First-principles data

cubic intermetallic SrNaIn2 (Fm-3m, cubic) / PET-OMat-S (machine-learned potential) / volume: 30.3 Å³/atom
MgScS2I (I-4m2) / PBEsol / bulk modulus: 53 GPa
trigonal Cd3ZnSe2Te2 (P3m1, trigonal) / Stillinger-Weber (force field) / shear modulus (Hill average): 24.24 GPa / Young's modulus (Hill average): 62.50 GPa / elastic constant C11: 83.51 GPa / elastic constant C12: 33.83 GPa / elastic constant C13: 30.85 GPa / elastic constant C33: 87.22 GPa
tetragonal lithium gadolinium telluride (LiGd5Te8) (I-4, tetragonal) / PBE+U / largest spin moment on one atom: 6.900 μB
hexagonal PbCdSSe (P63mc, hexagonal) / r2SCAN / mean electron effective mass: 0.31 m_e
tetragonal calcium cadmium oxide (Ca3CdO4) (P4/mmm, tetragonal) / PBEsol / computed band gap: 1.83 eV
hexagonal magnesium aluminum antimonide (Mg14AlSb) (P-6m2, hexagonal) / optB88-vdW (remark: doubtful: it includes the strain energy of another functional's geometry) / formation energy: -0.02 eV/atom
monoclinic PdNi3Ge2Si2 (Pm, monoclinic), +0.8% biaxial strain in the (100) plane / PBE+rVV10L / volume: 13.7 Å³/atom
fluorite-type cobalt disilicide, at 1.5 GPa / PET-OMAD-S (machine-learned potential) / volume: 12.4 Å³/atom; vs experiment: CoSi2 (Fm-3m) at ambient pressure: volume = 12.87 Å³/atom (diffraction)
cubic barium iron tungsten oxide (Ba2FeWO6) (Fm-3m, cubic) / r2SCAN / density of states within about 0.2 eV of the Fermi level: 0.206 states/eV per atom / spin polarisation near the Fermi level: -100 % / largest spin moment on one atom: 3.812 μB; vs experiment: Ba2FeWO6 (I4/m): ordered moment = 3.49 μB (for Fe, 10 K, neutron powder diffraction)
monoclinic Sn2GeSiO8 (C2, monoclinic) / HSE06@PBE / computed smallest direct gap: 4.449 eV
trigonal Fe3Mn6GeSi2 (P-3m1, trigonal), -2.25% biaxial strain in the (0001) plane / WC / density of states within about 0.4 eV of the Fermi level: 0.926 states/eV per atom / spin polarisation near the Fermi level: 13.11 % / largest spin moment on one atom: 2.043 μB
monoclinic hafnium zirconium chloride (HfZrCl8) (P2, monoclinic) / PET-OMat-S+D3(BJ) (machine-learned potential) (remark: without LO-TO splitting) / highest zone-center phonon frequency: 392 cm-1
monoclinic Si8CGe7 (C2, monoclinic), +0.75% biaxial strain in the (001) plane / GFN1-xTB (tight binding) / computed band gap: 0.36 eV
beta′-AgZn (Pm-3m) / CHGNet 0.3.0 (machine-learned potential) / bulk modulus: 84 GPa
Sr2ZnN2 (I4/mmm), -2% biaxial strain in the (100) plane / PET-OMAD-S+D3(BJ) (machine-learned potential) / energy relative to the unstrained cell: 6.822 meV/atom / mean in-plane stress, positive in tension: -3.172 GPa